Calculated properties

V2Co (space group Fm-3m)
functional: PBE
remark: without LO-TO splitting
highest-frequency Γ mode without LO–TO splitting: 253 cm⁻¹

In3SbP2 (space group I-4m2), -1.5% biaxial strain in the (110) plane, other dimensions held
functional: LDA+SOC
remark: without LO-TO splitting
highest-frequency Γ mode without LO–TO splitting: 320 cm⁻¹
measured: In3SbP2 (alloy, F-43m): highest zone-centre phonon 295 cm⁻¹ (film, room-temperature Raman scattering)